[DFT (PBEsol)] SrHfBi2Sb4 (P4/mmm), at 2 GPa: a = 5.121 Å, unit cell dimension c = 8.037 Å, volumetric mass density = 9.225 g/cm^3, average nearest-neighbor distance = 3.198 Å, smallest first-neighbour distance of bismuth = 3.137 Å, maximum first-shell Bi–neighbour separation r_max = 4.019 Å
[DFT (PBE)] BaMnSTe (Pmm2): density of states within about 0.2 eV of the Fermi energy = 0.106 states/eV per atom, spin polarization near E_F = -28.25 %, max. atomic spin moment m_s = 4.405 μB
[DFT-LDA] hexagonal zinc telluride (P63mc, No. 186): bulk modulus B = 55 GPa; vs measured: ZnTe (zincblende, F-43m): bulk modulus = 51 GPa
[DFT-LDA] GeGa2Te4 (R-3m): density of states within about 0.2 eV of the Fermi energy = 0.394 states/eV per atom
[PET-OMat-S (machine-learned potential)] YScAuGa (F-43m, No. 216): wavenumber of the lowest-lying optical phonon at the Brillouin zone centre (negative if imaginary) = 38.04 1/cm
[DFT (PBEsol)] ordered ZnS0.5Se0.5 (P3m1, No. 156): wavenumber of the lowest-lying optical phonon at the Brillouin zone centre (negative if imaginary) = 59.58 1/cm
[DFT-LDA] Nb2W2Mo (I4/mmm, No. 139), +3% (001) biaxial strain: volume = 17 Å3/atom
[LAK] InScSTe2, nanosheet, ε_biax = -1% in plane (remark: doubtful): ionization energy = 5.2 eV
[DFT-LDA] Sr2HfSnO6 (P4/m, No. 83), -1% (001) biaxial strain: volume = 13 Å3/atom
[rev-vdW-DF2] Hf3SSe5 (R3, No. 146), +1% (0001) biaxial strain: volume = 25 Å3/atom
[SCAN] TiNbRu4IrAl3 (Amm2, No. 38): density of states within about 0.2 eV of the Fermi energy = 0.319 states/eV per atom
[revTPSS] cubic barium silicide: volume = 25 Å3/atom; vs measured: BaSi2 (P-3m1): volume = 25.20 Å³/atom (diffraction)
[rev-vdW-DF2] HfSSe (P3m1, No. 156): C13 = 8.61 GPa, C33 = 39.45 GPa, C44 = 11.54 GPa, Poisson's ratio (Voigt–Reuss–Hill average) = 0.213
[DFT-LDA] YGa3 (Pm-3m, No. 221): density of states within about 0.2 eV of the Fermi energy = 0.395 states/eV per atom, ⟨v_F⟩ = 7.568 10⁵ m/s
[DFT (PBEsol)] PtNiAl2 (P21, No. 4), -0.8% (010) biaxial strain: E_strained − E_unstrained = 1.783 meV atom⁻¹, mean in-plane stress σ_∥ (positive = tensile) = -2.646 GPa
[HSE06@PBE] InGaAlP3 (P3m1), +2.25% biaxial strain in the (11-20) plane: theoretical lowest direct bandgap = 1.716 eV
[HSE03] AuCu2I3 (P3m1): theoretical E_g = 1.6 eV
[DFT (PBE)] ordered Ge0.5Si0.5O2 (C2/m, No. 12): CBM effective mass = 0.36 m0
[r2SCAN meta-GGA] YCd (Pm-3m, No. 221), cell parameters taken from TmCd: density of states within about 0.2 eV of the Fermi energy = 0.856 states/eV per atom, ⟨v_F⟩ = 4.231 10⁵ m/s
[SevenNet-l3i5+D3(BJ) (machine-learned potential)] NaSbSe2 (R-3m), on the lattice of NaAsSe2: C44 = 31.86 GPa, Poisson's ratio (Voigt–Reuss–Hill average) = 0.344, longitudinal wave velocity of the polycrystalline aggregate = 4.186 km/s, transverse wave speed c_T in a polycrystalline solid = 2.042 km/s, θ_D from the mean sound velocity = 241.2 K
[DFT (PBE)] V4CP2 (P-62m), -3% uniaxial strain along [11-20]: theoretical E_g = 0.0 eV
[PET-OMat-S (machine-learned potential)] Fe4CoNi3 (P4mm, No. 99), +1.2% (100) biaxial strain: E_strained − E_unstrained = 3.567 meV atom⁻¹, mean in-plane stress σ_∥ (positive = tensile) = 4.209 GPa
[DFT (PBE)] Ta3VSe10 (Amm2), at 0.5 GPa: theoretical E_g = 0.2 eV
[PBE+U] GdNi9Sn2 (P4/mbm, No. 127): enthalpy of formation = -0.2 eV/atom
[DFT (PBE)] ordered Cd0.25Zn0.75O (Cm, No. 8), +1.5% (001) biaxial strain: maximum first-shell Zn–neighbour separation r_max = 2.072 Å, strain along the (001) plane normal = -1.693 %
[DFT (PBEsol)] K3W4O12 (Im-3m, No. 229): volume = 12 Å3/atom
[r2SCAN meta-GGA] In4Al2P3Sb3 (Cm): a = 15.85 Å, unit cell dimension b = 4.280 Å, unit cell dimension c = 10.34 Å, volumetric mass density = 4.785 g/cm^3, average nearest-neighbor distance = 2.570 Å, β (conventional cell) = 106.0 deg
[GFN1-xTB (tight binding)] ZrTi3O8 (C222), -2.4% uniaxial strain along [001], other dimensions held: E_strained − E_unstrained = 4.950 meV atom⁻¹, uniaxial tensile stress (negative in compression) = -6.269 GPa
[DFT (PBEsol)] TiNb3Li4 (Im-3m, No. 229), -2% (111) biaxial strain: wavenumber of the lowest-lying optical phonon at the Brillouin zone centre (negative if imaginary) = 52.70 1/cm
[AM05] LaPt5 (P6/mmm) (remark: doubtful): density of states within about 0.2 eV of the Fermi energy = 0.631 states/eV per atom
[GFN1-xTB (tight binding)] rock-salt indium(III) nitride (Fm-3m, No. 225), P = 3 GPa: volume = 14 Å3/atom; vs measured: InN (P63mc) at ambient pressure: volume = 15.39 Å³/atom (diffraction)
[MACE-MPA-0 (machine-learned potential)] ordered KCl0.5Br0.5 (R-3m, No. 166), -1.6% (0001) biaxial strain: volume = 34 Å3/atom